Crystal	Symmetry	System	Functional	Remark	Result	expt.
HfRh2Cu	#123	-	MACE-MPA-0 (machine-learned potential)	-	elastic constant C44 111.0 GPa; Poisson's ratio (Hill average) 0.299; longitudinal speed of sound in a polycrystal 5.221 km/s; transverse speed of sound in a polycrystal 2.794 km/s; elastic Debye temperature 377.7 K	-
BaS2	#71	(010)-plane biaxial strain: +2.4%	MACE-MPA-0+D3(BJ) (machine-learned potential)	without LO-TO splitting	highest zone-center phonon frequency 457 cm⁻¹	BaS2 (C2/c): highest zone-centre phonon = 474 cm⁻¹ (nanostructure, Raman)
HfNbTi2N4	#65	-	rSCAN	-	density of states within about 0.2 eV of the Fermi level 0.413 states/eV per atom	-
KBiTi2O6	#25	-	HSE06 hybrid DFT	-	calculated smallest direct gap 4.821 eV	K0.5Bi0.5TiO3 (alloy, P4mm): optical gap = 3.01 eV (ceramic, direct, (αhν)^2 plot, UV-visible Tauc plot)